{"formula": "CGe4SiSn2", "sg": "Fmm2, No. 42", "case": "+2.4% uniaxial strain along [001]", "xc": "SevenNet-0 (machine-learned potential)", "remark": "doubtful: it relaxed to a cell whose proportions differ from the given one's by over 8%", "lowest optical-branch frequency at the BZ center (negative for an imaginary mode) [cm^-1]": 58.03}
{"formula": "HfRh2Fe", "sg": "P4/mmm", "xc": "HSE12", "remark": "not the ground state; doubtful: the cell isn't fully relaxed", "lowest optical-branch frequency at the BZ center (negative for an imaginary mode) [cm^-1]": 132.3}
{"formula": "GaNbO4", "sg": "C2/m, No. 12", "case": "+4.5% biaxial strain in the (010) plane, other dimensions held", "xc": "PET-MAD-S 1.6 (machine-learned potential)", "lowest optical-branch frequency at the BZ center (negative for an imaginary mode) [cm^-1]": 111.7}
{"formula": "Ag4AlSc", "sg": "F-43m, No. 216", "case": "on the lattice of ScCu4Al", "xc": "HSE06 hybrid DFT", "lowest optical-branch frequency at the BZ center (negative for an imaginary mode) [cm^-1]": -96.55}
{"formula": "Pb3HgSeTe3", "sg": "Amm2", "xc": "PET-OMAD-S (machine-learned potential)", "lowest optical-branch frequency at the BZ center (negative for an imaginary mode) [cm^-1]": 18.67}
{"formula": "ordered Mg0.2Zn0.8Se", "sg": "I-4, No. 82", "xc": "DFT (PBEsol)", "lowest optical-branch frequency at the BZ center (negative for an imaginary mode) [cm^-1]": 72.22, "ε∞ (isotropic average)": 6.763, "static refractive index n(0) averaged over directions": 2.601, "refractive index difference ne − no": -0.002}
{"formula": "AsIn5PSb3", "sg": "R3m, No. 160", "xc": "r2SCAN meta-GGA", "lowest optical-branch frequency at the BZ center (negative for an imaginary mode) [cm^-1]": 27.49}
{"formula": "AgAuBr2Cl2", "sg": "P-1, No. 2", "case": "-4.5% biaxial strain in the (001) plane", "xc": "rVV10", "lowest optical-branch frequency at the BZ center (negative for an imaginary mode) [cm^-1]": 25.85}
{"formula": "CrNbO6Sr2", "sg": "C2/m, No. 12", "xc": "r2SCAN meta-GGA", "remark": "not the ground state", "lowest optical-branch frequency at the BZ center (negative for an imaginary mode) [cm^-1]": 31.25}
{"formula": "Cd2GeO4", "sg": "I-42m, No. 121", "xc": "r²SCAN+D3(BJ)-ATM", "lowest optical-branch frequency at the BZ center (negative for an imaginary mode) [cm^-1]": 88.77, "ε∞ (isotropic average)": 3.490, "static refractive index n(0) averaged over directions": 1.868, "refractive index difference ne − no": -0.041}
{"formula": "1T-S2Sn", "xc": "r²SCAN+D3(BJ)", "lowest optical-branch frequency at the BZ center (negative for an imaginary mode) [cm^-1]": 209.0, "κl,avg (300 K) [W/mK]": 11.58, "κL perpendicular to c at 300 K [W/mK]": 16.13, "c-axis lattice thermal conductivity at 300 K [W/mK]": 2.490, "mean κ_lat of the monoisotopic crystal at T = 300 K [W/mK]": 11.84, "experiment": "S2Sn (P-3m1): thermal conductivity 3.45 W/(m K) (nanostructure, 16 nm, in the basal plane, 295 K, microfabricated thermoelectric measurement platform)"}
{"formula": "Co2GaTi3", "sg": "P4/mmm, No. 123", "xc": "HSE06 hybrid DFT", "lowest optical-branch frequency at the BZ center (negative for an imaginary mode) [cm^-1]": 90.87}
{"formula": "Cu2Pt2Ti", "sg": "I4/mmm, No. 139", "xc": "MACE-MPA-0 (machine-learned potential)", "lowest optical-branch frequency at the BZ center (negative for an imaginary mode) [cm^-1]": 91.82}
{"formula": "AgCr4NiSe8", "sg": "F-43m", "xc": "r2SCAN meta-GGA", "remark": "doubtful: the run may have ended in a false, metastable or unconverged electronic or spin state", "lowest optical-branch frequency at the BZ center (negative for an imaginary mode) [cm^-1]": -410.0}
{"formula": "In3Ga2B2N7", "sg": "R3m", "xc": "DFT (PBEsol)", "lowest optical-branch frequency at the BZ center (negative for an imaginary mode) [cm^-1]": -107.1}
{"formula": "NbPt2", "sg": "Immm, No. 71", "case": "+3% uniaxial strain along [010]", "xc": "CHGNet 0.3.0 (machine-learned potential)", "lowest optical-branch frequency at the BZ center (negative for an imaginary mode) [cm^-1]": 23.24}